Computed values

[rVV10] ZrPt2Se4Te2 (space group P3m1), neutral Se-on-Te antisite (next to 3 Pt), 36-atom cell: density of states within about 0.4 eV of the Fermi level = 0.288 states/eV per atom
[DFT-HSE06] orthorhombic Y2S3 (yttrium sulfide) (space group Pnma), (0 1 0) slab, 3.8 Å thick film: ionization potential = 7.1 eV
[PET-MAD-S 1.6 (machine-learned potential)] monoclinic N2 S1 Se1 Sr5 (space group Cm): transverse speed of sound in a polycrystal = 2.533 km/s, elastic Debye temperature = 283.9 K
[DFT-r2SCAN] rhombohedral Fe1 Ge1 Ni2 O6 (space group R3), point defect Al(Ge), 1 in every 4 substituted: lattice constant a = 4.919 Å, lattice constant c = 13.50 Å, mean distance from the doped site to its 6 nearest neighbours = 1.913 Å, change in volume per atom = -0.953 %
[GAM] orthorhombic Si (silicon) (space group P2221), point defect B(Si) (site 7 of 7), 1 in every 36 substituted (remark: doubtful: it includes the strain energy of another functional's geometry): substitution energy = 1.5 eV
[HISS] D022 TaPd3 (space group I4/mmm): density of states within about 0.4 eV of the Fermi level = 0.258 states/eV per atom
[r²SCAN+rVV10] alpha-lead dioxide (space group Pbcn): calculated gap between filled and empty levels = 0.000 eV
[DFT-HSE06] hexagonal Ga1 N1 Ti2 (space group P63/mmc), point defect W(Ti), 1 in every 16 substituted: density of states within about 0.4 eV of the Fermi level = 0.317 states/eV per atom
[DFT-PBEsol] Au1 Ca1 Ga1, thin film exposing the (100) face, approximately 8 Å thick, indexed in the unit cell of the ordered structure: work function = 2.9 eV
[DFT-r2SCAN] trigonal Ag1 In1 Ni2 (space group P-3m1), (10-10) slab, 10.2 Å thick film: surface energy = 1.4 J/m²
[HSEsol] monoclinic Ba2 Br2 C1 N2 (space group C2/m), (0 1 0) slab, 6.9 Å thick film: calculated band gap = 3.9 eV
[DFT-HSE06] trigonal Al1 In1 P1 Sb1 (space group P3m1), (11-20) slab, 10.6 Å thick film: calculated smallest direct gap = 1.627 eV
[DFT-PBEsol] monoclinic Ag2 Al4 La3 (space group C2/m), (1 1 0) slab, 8.5 Å thick film: density of states within about 0.2 eV of the Fermi level = 0.814 states/eV per atom
[DFT-HSE06] TiWRu3Co3 (space group P4mm), neutral Ti vacancy, 32-atom cell: density of states within about 0.4 eV of the Fermi level = 0.669 states/eV per atom
[DFT-HSE06] Sc4InGa3N8 (space group P3m1), neutral Ga vacancy (site 2 of 3), 48-atom cell (remark: doubtful: the cells may differ in a second way, such as a distortion that only some of them made, so their differences needn't come from the stated change): calculated widest gap near the Fermi level = 0.909 eV, calculated gap between filled and empty levels = 0.350 eV
[DFT (LDA)] hexagonal Be1 Na1 P1 (space group P-6m2), (11-20) slab, 9.1 Å thick film (remark: doubtful: it includes the strain energy of another functional's geometry): surface energy = 1.1 J/m²
[DFT-PBEsol] Pt2 Ta1, thin film exposing the (001) face, ~10 Å thick, outermost Pt replaced by Ag: work function = 5.0 eV
[DFT-r2SCAN] monoclinic Ca2 Ga4 Ge1 La1 Si3 Y1 (space group Cm): density of states within about 0.4 eV of the Fermi level = 0.336 states/eV per atom, energy of mixing from Ca2LaYGa4Si4 and Ca2LaYGa4Ge4 in the C2/m structure = 2.394 meV/atom
[DFT-PBEsol] orthorhombic Nb4 Pt1 (space group Fmmm), point defect Pt(Nb)× (next to 10 Nb and 4 Pt), 35-atom supercell: density of states within about 0.4 eV of the Fermi level = 0.941 states/eV per atom
[DFT-HSE06] orthorhombic Cs2 Ge1 P2 (space group Ibam), point defect O(i)×, 30-atom supercell: calculated widest gap near the Fermi level = 2.009 eV, calculated gap between filled and empty levels = 2.009 eV
[MACE-MPA-0 (machine-learned potential)] tetragonal Cu1 Hf4 Zn1 (space group P4/mcc), point defect Hf(Cu)×, pure-element reservoirs, 24-atom supercell: formation energy = 1.0 eV
[DFT-PBEsol] monoclinic Au2 Ca5 (space group C2/c): volume = 31 Å³ per atom [experiment: volume = 31.50 Å³/atom (diffraction)]
[DFT-r2SCAN] orthorhombic C1 N1 Nb2 (space group Imm2), (1 0 0) slab, 4.5 Å thick film: density of states within about 0.2 eV of the Fermi level = 0.665 states/eV per atom
[DFT-r2SCAN] Sr3AlO (space group Pm-3m), Cl substituting for O, 1 in 8: lattice constant a = 5.240 Å, mean distance from the doped site to its 6 nearest neighbours = 2.847 Å, change in volume per atom = 3.769 %